Computed values

Formula; Symmetry; System; Theory; Remark; Result; expt.
Se2Te; C2, monoclinic; -; M06-2X; doubtful; theoretical energy gap 3.12 eV; -
Ti3TaRu2; P4/mmm, tetragonal; -; SOGGA; -; electronic DOS in a window of about ±0.2 eV centered on the Fermi energy 0.666 states/eV per atom; -
CoAl12; Im-3; (001) surface, 3.7 Å film; LDA; -; WF 4.18 eV; -
Zr2TiMoZn2; Cmmm, orthorhombic; -; SevenNet-0 (machine-learned potential); -; bulk modulus 119 GPa; -
Sn5Ge9; Imm2, orthorhombic; Sb incorporated on the Sn sublattice (site 3 of 5), 1-in-10 replacement; HSE; -; electronic DOS in a window of about ±0.4 eV centered on the Fermi energy 0.162 states/eV per atom; -
Pt3Pd4Au; C2/m, monoclinic; -; HSE; -; electronic DOS in a window of about ±0.4 eV centered on the Fermi energy 1.095 states/eV per atom; -
Sr2AgGa3Ge4; C222, orthorhombic; Zn incorporated on the Ge sublattice (site 1 of 3), 1-in-12 replacement; r²SCAN; -; electronic DOS in a window of about ±0.4 eV centered on the Fermi energy 0.268 states/eV per atom; -
Y3NiZn2Al3; P-62m, hexagonal; (10-10) slab, 6.0 Å thin film; HSE; -; theoretical energy gap 0.00 eV; -
LiAg3Cl4; I-42m, tetragonal; (1 0 0) slab, 5.8 Å thin film; MACE-MPA-0+D3(BJ) (machine-learned potential); -; specific surface energy 0.40 J/m2; -
ZrRhNiIn; F-43m, cubic; Ga incorporated on the In sublattice, 1-in-8 replacement; GGA-PBEsol; -; energy of substitution -0.38 eV; -
Al2Te5; C2/m, monoclinic; two-dimensional (2D) nanosheet, 2 layers thick; HSE06+D3; -; cleavage energy Ecl 0.19 J/m2; -
W3MoC4; P-6m2; (11-20) surface, 5.8 Å film; HSE; doubtful: it includes the strain energy of another functional's geometry; specific surface energy 4.14 J/m2; -
CsAgSe4; P212121, orthorhombic; -; SevenNet-l3i5 (machine-learned potential); -; volume per atom 33.2 Å³/atom; volume 30.79 Å³/atom (diffraction)
TaCu3Zn2; P4/mmm; neutral H interstitial, 24-atom cell, from the pure elements; MACE-MPA-0 (machine-learned potential); -; E_form -0.09 eV; -
Au4ZnGe; Fddd; (010) surface, 6.7 Å film; GGA-PBEsol; -; electronic DOS in a window of about ±0.2 eV centered on the Fermi energy 0.447 states/eV per atom; -
Au4Al3; I4/mmm, tetragonal; neutral C interstitial, vs. pure elements, 35 atoms/cell; HSE; doubtful: it includes the strain energy of another functional's geometry; E_form 2.53 eV; -
ordered Mg0.4Cd0.4Zn0.2S; Cm, monoclinic; (0 1 0) slab, 8.0 Å thin film; PBEsol+D3; doubtful: it includes the strain energy of another functional's geometry; specific surface energy 0.74 J/m2; -
EuVO4; I41/a; -; HSE; -; theoretical energy gap 3.09 eV; -
Ca2Ni; Pnma, orthorhombic; -; GGA-PBEsol; -; Debye temperature from elastic constants 249.9 K; -
CuBiO2; C2/m, monoclinic; (0 1 0) slab, 5.4 Å thin film; r²SCAN; -; ionization energy 4.45 eV; -
dicalcium nitride hydride; R-3m, rhombohedral; neutral missing Ca atom, calculated in a cell of 28 atoms; TM; -; "net spin magnetisation per cell 2 μ_B; highest spin moment of any atom 0.378 μ_B"; -
Hf2CrIn; P4/mmm, tetragonal; (1 1 0) slab, 9.2 Å thin film; GGA-PBEsol; -; specific surface energy 1.96 J/m2; -
ordered In0.25Al0.75As0.25Sb0.75; Cm, monoclinic; -; GGA-PBEsol; -; bulk modulus 54 GPa; -
TaMo4Se10; P1, triclinic; two-dimensional (2D) nanosheet, 2 layers thick; HSE06+D3(BJ); -; WF 5.73 eV; -